Q: What does optPBE-vdW give for Ru5Ge (#65) (+4.5% shear strain between [001] and [100])?
A: The density of states N(E) averaged over approximately E_F ± 0.2 eV is 1.116 states/eV per atom.

Task: estimate the DFT (r2SCAN) result for Sr2ScBiSn2O9 (#65).
Answer: V/N 13.5 Å³ per atom

Task: estimate the HSEsol result for SnTe (Pm-3m) (at 2 GPa).
Answer: density of states N(E) averaged over approximately E_F ± 0.2 eV 0.580 states/eV per atom and mean Fermi velocity ⟨v_F⟩ 9.573 10⁵ m/s

Q: What does hybrid DFT (HSE06) give for K4CuCl5 (R3m)?
A: The V/N is 37.9 Å³ per atom.

In experiments on unstrained VCo3 (P6/mmm), the volume is 11.21 Å³/atom (diffraction).
Q: What does PET-OMat-S (machine-learned potential) give for VCo3 (#194) (+1.5% biaxial strain in the (0001) plane)?
A: The V/N is 11.1 Å³ per atom.

Task: estimate the DFT (PBEsol) result for Cd5Se4Te (#71).
Answer: V/N 23.4 Å³ per atom

Task: estimate the DFT (PBEsol) result for Ni2CuGa (P4/mmm) (on the lattice of Ni2CuSn).
Answer: C33 128.2 GPa, C44 67.56 GPa, highest spin magnetic moment among all atomic sites 0.000 μ_B, Poisson's ratio (Hill) 0.271, speed of sound (longitudinal, polycrystalline) 4.454 km s⁻¹ and polycrystalline shear wave velocity 2.495 km s⁻¹

Task: estimate the SevenNet-0 (machine-learned potential) result for CdSr2MoO5 (Immm) (remark: doubtful: it relaxed to a cell whose proportions differ from the given one's by over 8%).
Answer: frequency of the lowest Γ-point optical mode (negative values denote imaginary frequencies) -209.4 1/cm

Task: estimate the OFR2 result for LaYAsSb (#160).
Answer: formation enthalpy -1.53 eV/atom

Q: What does r2SCAN+D4 give for C2H6Zn (#14) (at 2 GPa)?
A: The electron effective mass is 0.94 m0.

Task: estimate the DFT (r2SCAN) result for HfZr6N7 (R-3m) (at 9 GPa).
Answer: density of states N(E) averaged over approximately E_F ± 0.4 eV 0.311 states/eV per atom

Task: estimate the DFT (LDA) result for SnTe2 (P-3m1).
Answer: frequency of the lowest Γ-point optical mode (negative values denote imaginary frequencies) 106.7 1/cm

Task: estimate the r2SCAN+rVV10 result for Pb5HgS3Te3 (P3m1).
Answer: formation enthalpy -0.49 eV/atom

Task: estimate the DFT (r2SCAN) result for Gd2Zn2In (#127).
Answer: density of states N(E) averaged over approximately E_F ± 0.2 eV 0.517 states/eV per atom, spin polarization ratio near the Fermi energy -31.55 %, Hill shear modulus 37.37 GPa, Hill Young's modulus E_H 94.30 GPa, C11 119.4 GPa and C12 25.43 GPa

Q: What does rev-vdW-DF2 give for Pb2CoO2Cl2 (#139)?
A: The density of states N(E) averaged over approximately E_F ± 0.2 eV is 0.559 states/eV per atom, the spin polarization ratio near the Fermi energy is -82.36 % and the highest spin magnetic moment among all atomic sites is 2.023 μ_B.

Task: estimate the DFT (r2SCAN) result for Bi2S2Te (I4/mmm).
Answer: a 4.601 Å, cell length c 13.19 Å, density 7.249 g/cm3 and average nearest-neighbor distance 2.935 Å

Task: estimate the r2SCAN+rVV10 result for RhCu3Ag2 (Amm2).
Answer: density of states N(E) averaged over approximately E_F ± 0.2 eV 0.345 states/eV per atom

Task: estimate the DFT (r2SCAN) result for HfRhAgSn (F-43m) (on the lattice of TiRhAgSn).
Answer: average nearest-neighbor distance 2.792 Å and Hf-site bond length averaged over the 8 nearest neighbours 2.792 Å

Task: estimate the r2SCAN+D3(BJ) result for C4H10N4S2 (P-1) (at 4 GPa) (remark: doubtful: the cell isn't fully relaxed).
Answer: V/N 8.2 Å³ per atom

Q: What does DFT (PBEsol) give for Au3TeSe3Br (#160) (remark: doubtful: it relaxed to a cell whose proportions differ from the given one's by over 8%)?
A: The formation enthalpy is 0.05 eV/atom.

Q: What does hybrid DFT (HSE06) give for WMoAuAl5 (#25)?
A: The Debye temperature from elastic wave velocities is 463.6 K.

Q: What does DFT (LDA) give for HRhS2 (#31) (+1.6% biaxial strain in the (010) plane)?
A: The theoretical band-gap energy is 0.37 eV.

Q: What does LAK give for MoRu2Ni (P4/mmm)?
A: The density of states N(E) averaged over approximately E_F ± 0.2 eV is 0.596 states/eV per atom and the mean Fermi velocity ⟨v_F⟩ is 4.963 10⁵ m/s.

Q: What does rev-vdW-DF2 give for PbSiP2 (#156) (-3% biaxial strain in the (0001) plane)?
A: The density of states N(E) averaged over approximately E_F ± 0.2 eV is 0.152 states/eV per atom, the mean Fermi velocity ⟨v_F⟩ is 2.985 10⁵ m/s, the E_strain is 19.66 meV/atom and the mean in-plane stress σ_∥ (positive = tensile) is -4.073 GPa.